Calculated properties

K2NiF4-type Sr2SnO4 in I4/mmm, +2% (001) biaxial strain, out-of-plane dimension fixed by HSE06@PBE → computed band gap 4.1 eV; vs experimental value: unstrained Sr2SnO4 (Cmce): optical gap 4.6 eV (roughly, at an unstated temperature, by optical absorption)
W2MoO9 in Cmmm by PET-OMat-S (machine-learned potential) (remark: without LO-TO splitting) → highest Γ-point phonon frequency 934 cm⁻¹
CdMnSe2 in R3m by GGA-PBEsol (remark: not the ground state) → computed band gap 0.0 eV
4H-BaSrMn2O6 by PBE+U → largest local spin magnetic moment μ_spin 3.020 μ_B